[PBEsol] rutile chromium dioxide: computed electronic band gap = 0.00 eV
[PBE0@PBE] barium telluride (BaTe), thin film exposing the (110) face, roughly 10 Å in thickness, outermost Ba sites occupied by Sr: computed electronic band gap = 3.12 eV
[PBEsol] monoclinic WNbS4 in Cm, No. 8: computed electronic band gap = 0.00 eV
[LDA] FeTi, thin film exposing the (110) face, roughly 12 Å in thickness, outermost Fe sites occupied by Zn: computed electronic band gap = 0.00 eV
[LDA] GaAl2Se2S, two-dimensional (2D) nanosheet: computed electronic band gap = 2.11 eV
[mBJ] cubic GaB3As4 in P-43m, No. 215: computed electronic band gap = 0.98 eV
[PBE] rhombohedral NiCoSi4 in R-3m, No. 166, (11-20) face, 7.5 Å slab: computed electronic band gap = 0.00 eV
[AM05] monoclinic MoVH in Cm, No. 8, (010) face, 7.9 Å slab: computed electronic band gap = 0.00 eV
[LDA] 6H-zinc sulfide, (10-10) face, 10.9 Å slab: computed electronic band gap = 0.84 eV; vs lab value: bulk ZnS (6H, P63mc): band gap 3.84 eV
[PBEsol] hexagonal CuRh in P-6m2, No. 187: computed electronic band gap = 0.00 eV
[PBE] tetragonal Cd3STe2 in I-4m2, No. 119: computed electronic band gap = 0.46 eV
[SCAN] rhombohedral BiSbSe2Te in R3m, No. 160, two-dimensional (2D) nanosheet, 1L: computed electronic band gap = 1.04 eV; vs lab value: bulk BiSbSe2Te (alloy, R-3m): band gap 0.26 eV (5 K, onset of infrared transmittance)
[r²SCAN+D3(BJ)] rhombohedral Bi2SeTe2 in R3m, No. 160: computed electronic band gap = 0.60 eV; vs lab value: Bi2SeTe2 (kawazulite, rhombohedral tetradymite-type, R-3m): band gap 0.3 eV (single crystal, 295 K, infrared reflectance with Kramers-Kronig analysis)
[HSE06@PBE] B1 lead telluride, (110) face, 4.6 Å slab: computed electronic band gap = 1.63 eV; vs lab value: bulk PbTe (rock salt, Fm-3m): band gap 0.19 eV (4 K, earlier experiment)
[r2SCAN] rhombohedral ordered Sn0.375Si0.625 in R3, No. 146: computed electronic band gap = 0.00 eV
[LDA] MoSeTe in P21/m, sheet, 2 layers: computed electronic band gap = 0.00 eV
[HSE06@PBE] GeSiO4 in Pmn21: computed electronic band gap = 4.72 eV
[HSE06] Al2Si2O7, thin film exposing the (001) face, ~9 Å thick, indexed on the ordered crystal's axes, outermost Al replaced by Sc: computed electronic band gap = 3.20 eV
[PW91] trigonal Ir2Ru in P-3m1, No. 164, (0001) face, 6.7 Å slab: computed electronic band gap = 0.00 eV
[PBEsol] orthorhombic AlInScN3 in Imm2, No. 44: computed electronic band gap = 1.81 eV
[HSE06@PBE] orthorhombic tridymite (silica) in C222_1, No. 20, (110) face, 4.4 Å slab: computed electronic band gap = 7.24 eV; vs lab value: bulk SiO2 (phase not stated): band gap 9.0 eV (indirect)
[PBE+D3(BJ)] Bi2Sb2SeS3Te2 in Pm: computed electronic band gap = 0.74 eV
[PBEsol] alpha-AgGaO2 in R-3m, (11-20) surface, 9.0 Å film: computed electronic band gap = 0.73 eV; vs lab value: bulk AgGaO2 (α, delafossite, R-3m): band gap 2.38 eV
[BLYP] fcc Ir in Fm-3m, (111) surface, 4.5 Å film: computed electronic band gap = 0.00 eV; vs lab value: bulk Ir (fcc, Fm-3m): band gap 0 eV (a metal, no gap)
[PBE] rock-salt TiN in Fm-3m, (110) surface, 10.4 Å film: computed electronic band gap = 0.00 eV; vs lab value: bulk TiN (rock-salt (B1), Fm-3m): band gap 0 eV (a metal, no gap)
[PBE] orthorhombic NiRuZrSi2 in F222, No. 22: computed electronic band gap = 0.00 eV
[r2SCAN] Fe in Fm-3m, (111) surface, 3.9 Å film (remark: doubtful): computed electronic band gap = 0.00 eV; vs lab value: bulk Fe (Im-3m): band gap 0 eV (a metal, no gap)
[PBE0@PBE] orthorhombic MgSiN2 in Pna21, (010) surface, 16.2 Å film: computed electronic band gap = 5.08 eV; vs lab value: bulk MgSiN2 (Pna21): band gap 5.6 eV (X-ray emission and absorption)
[WC] trigonal PtCrTe2 in P-3m1, No. 164, (11-20) face, 4.2 Å slab: computed electronic band gap = 0.00 eV
[LDA] Ti2CuAl in Pmmm, (110) surface, 9.2 Å film: computed electronic band gap = 0.00 eV
[LDA] Mo2S3Se in P21/m, sheet, 1 layer: computed electronic band gap = 1.69 eV; vs lab value: Mo2S3Se (alloy, P63/mmc): optical gap 1.79 eV (1 layer, photoluminescence)
[HSEsol] rhombohedral GST124 (GeSb2Te4) in R3m, No. 160, two-dimensional (2D) nanosheet, 1L: computed electronic band gap = 0.44 eV